DFT (PBEsol) run on intermetallic Zr6CoGa2 [P-62m] finished: mass density = 7.192 g/cm3, avg. NN distance r_NN = 2.732 angstrom, lattice constant a = 7.753 angstrom, length of lattice vector c = 3.308 angstrom, mean interatomic distance between gallium and its 11 nearest neighbouring atoms = 2.979 angstrom
DFT (PBE) run on θ-Al2O3 [C2/m], (001) surface, 16.5 Å film finished: avg. NN distance r_NN = 1.785 angstrom, film thickness measured between the outermost atomic centers = 15.42 angstrom, shortest nearest-neighbor distance = 1.716 angstrom
SCAN run on intermetallic Ta2Mo(001) surface [Fmmm], 13.6 Å slab finished: work function Φ = 4.74 eV
DFT (r2SCAN) run on elemental ruthenium [Fm-3m] finished: density of states within about 0.2 eV of the Fermi energy = 0.987 states/eV per atom, mean Fermi velocity ⟨v_F⟩ = 7.466 10⁵ m/s
PBE+D3(BJ) run on Ga3Al3As5P [Cm] finished: electron band mass = 0.09 m₀
PET-OMat-S (machine-learned potential) run on rhombohedral lanthanum aluminium oxide(11-20) surface, 10.7 Å slab finished: surface energy per unit area = 1.16 J m⁻²
MACE-MPA-0 (machine-learned potential) run on rutile SnO2 [P42/mnm], neutral O vacancy, 24-atom cell, O-rich finished: E_f = 4.35 eV
DFT (PBE) run on NaY2ScS4 (sodium yttrium scandium sulfide) [C2/m] finished: density of states within about 0.2 eV of the Fermi energy = 0.354 states/eV per atom
DFT (PBE) run on cubic diamond (carbon), (111) face, film thickness: 16.5 Å, termination: H finished: ionisation energy = 3.45 eV
DFT (PBE) run on Pb6S3SeTe2 [P2/m] finished: computed band gap = 0.25 eV
DFT (r2SCAN) run on Cs2SnBrClI4 [I4mm], neutral Cl interstitial, 36-atom cell finished: total spin moment per cell = 0.924 Bohr magnetons, highest spin moment of any atom = 0.203 Bohr magnetons
WC run on NaCl-type yttrium monobismuthide(001) surface, 15.6 Å slab finished: work function Φ = 4.06 eV
DFT (PBEsol) run on Ga6P3Sb2As(100) surface [C2], 18.4 Å slab finished: conduction band minimum below the vacuum level = 4.18 eV
DFT (PBE) run on rubidium hexafluorobismuthate [R-3], V(F)^{0}, biaxially strained by +2% in the (0001) plane, supercell of 24 atoms, pure-element chemical potentials finished: E_f = 2.08 eV
hybrid DFT (HSE06) run on willemite-II trisilicon tetranitride, O(N), 6.25% O substitution (remark: doubtful) finished: total spin moment per cell = 0.000 Bohr magnetons, highest spin moment of any atom = 0.000 Bohr magnetons
DFT (r2SCAN) run on 15R-carborundum, Ge(C) (site 1 of 5), 1/20 substitution finished: computed largest spacing between adjacent energy levels near the Fermi level = 0.311 eV, computed energy gap between occupied and unoccupied states = 0.311 eV [experiment: undoped SiC (15R, R3m): band gap 3.02 eV (0 K)]
DFT (PBEsol) run on chromium monosilicide(001) surface [P213], 4.5 Å slab (remark: doubtful) finished: surface energy per unit area = 2.14 J m⁻²
DFT (r2SCAN) run on ordered Cd0.5Zn0.5As2 [F222], Ge(As), 1/16 substitution finished: substitution energy E_sub = 1.28 eV
DFT (PBE) run on ordered Mg0.25Zn0.25Cd0.25Hg0.25Se [Pm] finished: mass density = 5.399 g/cm3, avg. NN distance r_NN = 2.565 angstrom, lattice constant a = 6.059 angstrom, b-axis length = 4.271 angstrom, length of lattice vector c = 8.539 angstrom, lattice angle β of the conventional cell = 90.07 deg
SevenNet-0 (machine-learned potential) run on HfZr3Ti2N6 [P-3m1], neutral Zr vacancy (site 1 of 2), 48-atom cell, from the pure elements finished: E_f = 2.79 eV
HSE06@PBE run on CdI2-type hafnium(IV) sulfide, atomically thin sheet, layer count 1 finished: computed band gap = 2.12 eV [experiment: bulk HfS2 (1T layered, P-3m1): band gap 2.0 eV]
PET-MAD-S 1.6 (machine-learned potential) run on ordered Ga0.25Al0.75P0.25Sb0.25As0.5 [Amm2] finished: K_0 = 65 GPa
DFT (r2SCAN) run on MgHg2Te3 [I-4m2] finished: electron band mass = 0.05 m₀
AM05 run on K4HgAs2 (potassium mercury arsenide) [R-3m] finished: V/N = 37.8 Å3/atom [experiment: volume 37.93 Å³/atom (diffraction)]
WC run on SnGeS2 [Cm], (010) surface, 5.8 Å film (remark: doubtful: it includes the strain energy of another functional's geometry) finished: surface energy per unit area = 0.46 J m⁻²
DFT (PBE) run on Ag2NiSn [P4/nmm], (100) surface, 4.2 Å film (remark: doubtful: it includes the strain energy of another functional's geometry) finished: surface energy per unit area = 0.79 J m⁻²
DFT (PBE) run on VWMoSi6 (vanadium tungsten molybdenum silicide) [Fmm2], (100) face, 6.7 Å slab (remark: doubtful: it includes the strain energy of another functional's geometry) finished: surface energy per unit area = 2.20 J m⁻²
DFT (PBE) run on HfNF [P-1] finished: wavenumber of the lowest-lying optical phonon at the Brillouin zone centre (negative if imaginary) = 102.4 cm⁻¹
DFT (PBEsol) run on ordered Cd0.5Hg0.5Se(11-20) surface [P3m1], 8.7 Å slab finished: ionisation energy = 5.61 eV
revPBE run on aluminum orthotantalate [I41md], Sn(Al), 1/6 substitution finished: computed largest spacing between adjacent energy levels near the Fermi level = 2.286 eV, computed energy gap between occupied and unoccupied states = 0.000 eV
PET-OMat-S (machine-learned potential) run on AuNiSb2 [P-3m1] finished: V/N = 20.9 Å3/atom
DFT (PBE) run on hexagonal La2O2S [P-3m1] finished: formation enthalpy = -3.17 eV atom⁻¹ [experiment: formation enthalpy -1724 kJ/mol, or -3.573 eV/atom (powder, average of compiled experimental values)]